Calculated properties

Pt₂Cu (space group P3̄m1, No. 164) by r2SCAN+rVV10 => formation energy -0.12 eV per atom
Be₂₄C₉N₄ (space group I4/mmm, No. 139) by hybrid DFT (HSE06) => computed least direct gap 2.41 eV
Y₂Mg₇ (space group R3m, No. 160), Hᵢ center by DFT (r2SCAN) => change of the cell's net moment with one H atom added 0.00 μB
purple plague (AuAl2) (space group Fm-3m) by DFT (PBEsol) => magnetic moment 0.00 μB per atom
Ni₄Pd₅ (space group Immm, No. 71) by DFT (r2SCAN) => bulk modulus 179 GPa
YAl3C3 (space group P63/mmc) by DFT (r2SCAN) => formation energy -0.43 eV per atom
Ti₂Al₂C (space group P3̄m1, No. 164) by r2SCAN+rVV10 => formation energy -0.61 eV per atom
W₅TcAs₁₂ (001) surface (space group P1̄, No. 2) by RPBE => adsorption energy of H by RPBE -0.11 eV, adsorption energy of OH by RPBE 0.26 eV
kesterite-type Cu₂ZnSiS₄ by hybrid DFT (HSE06) => volume 18.3 Å³ per atom; vs lab value: Cu2ZnSiS4 (Pmn21): volume 18.26 Å³/atom (296 K, diffraction)
AgTaF8 (space group Cmcm) by r2SCAN+rVV10 => magnetic moment 0.00 μB per atom
KLiO (001) surface (space group Pnma, No. 62) by DFT (r2SCAN) => semilocal electron affinity -1.07 eV, semilocal ionisation energy 2.16 eV
Ti₅Al₁₁ (001) surface (space group C2/m, No. 12) by the study of adsorption in HSE06+D4 (starting from r2SCAN's structures) => adsorption energy of H by HSE06+D4 -0.60 eV, adsorption energy of N by HSE06+D4 -1.54 eV, adsorption energy of H less that of N by HSE06+D4 0.94 eV
SnV₂CS₂ (space group P3̄m1, No. 164) by DFT (r2SCAN) (remark: the magnetic order is undecided) => magnetic moment 0.02 μB per atom
Mg₄ZnO₅ (space group C2/m, No. 12) by DFT (r2SCAN) => density 4.32 g/cm³, cohesive energy 4.94 eV/atom
Cu2GeTeSe2 (space group Cc), (110) surface by r2SCAN+rVV10 => surface energy 0.54 J/m²
ZrRu₆AlC₂ (100) surface (space group Fm3̄m, No. 225) by DFT (r2SCAN) (remark: on the ZrRu2Al side of (100), next to Al, Ru and Zr) => barrier to splitting gaseous N2 in r2SCAN 0.36 eV, barrier to splitting adsorbed N2 in r2SCAN 2.03 eV, transition-state energy for splitting N2 in r2SCAN 0.36 eV, energy of N2's fragments side by side in r2SCAN -1.56 eV
TaN (space group P6₃/mmc, No. 194) by DFT (PBEsol) => volume 10.4 Å³ per atom; vs lab value: volume 9.89 Å³/atom (diffraction)
LiCuAl (space group P3m1, No. 156) by DFT (r2SCAN) => volume 13.1 Å³ per atom
KIn₃As₂Se₂ (space group I4̄m2, No. 119) by r2SCAN+rVV10 => formation energy -0.70 eV per atom
BaCo₂(AsO₄)₂ (space group R3̄, No. 148) by r2SCAN+U (remark: the magnetic order is undecided) => largest atomic moment 2.62 μB, magnetisation 0.41 T, lead of parallel spins over the best other order 0.0 meV per magnetic atom; vs lab value: ordered moment 2.9 μB (single crystal, for Co, 4.2 K, helimagnetic, moments in (001) plane, neutron diffraction)
RhSiTe (space group P21/c) by r2SCAN+rVV10 => shear modulus 81 GPa, Young's modulus 201 GPa
ZnBeSi₂N₄ (space group Pc, No. 7) by HSEsol => magnetic moment 0.00 μB per atom
PrNi₄Ru (110) surface (space group Cmmm, No. 65) by DFT (r2SCAN) => surface energy 1.85 J/m²
TlSe-type TlInS2 (space group I4/mcm) by the study of doping limits (r2SCAN, against HSE06's band edges) => n-type doping limit below the conduction-band bottom 0.20 eV
PbCu₁₆Be₇Ge₇SiTe₃₂ (space group P1, No. 1) by HSEsol => density 6.06 g/cm³
CaGd₂MgAlSi₃O₁₁N (space group F222, No. 22) by hybrid DFT (HSE06) => computed least direct gap 3.28 eV, computed band gap with spin-orbit coupling 3.23 eV
Y₃O₄ (space group Cmcm, No. 63) by DFT (r2SCAN) => volume 13.8 Å³ per atom
V3Ni13Zn2 (space group Cmmm) by DFT (r2SCAN) (remark: the magnetic order is undecided) => magnetic moment 0.00 μB per atom
Lu6Y6Ni2CuGa3Ge6 (space group P21/m), (001) surface by RPBE => adsorption energy of whole N2 in RPBE -1.32 eV
Sr₃TaAs₃O (space group Pnma, No. 62) by r2SCAN+rVV10 => volume 27.6 Å³ per atom; vs lab value: volume 27.70 Å³/atom (293 K, diffraction)
Gd₂TiO₅ (100) surface (space group P2₁/c, No. 14) by band alignment (HSE06, as a correction to r2SCAN) (remark: about 0.8 eV more on a face of like energy) => barrier for holes from GaAs by HSE06 1.91 eV
Mn₂TiSi₄O₁₂ (space group P1̄, No. 2), compare: mixture by RPBE => volume in RPBE 14.43 Å³ per atom, formation energy in RPBE -2.357 eV per atom, largest moment on an atom in RPBE 3.90 μB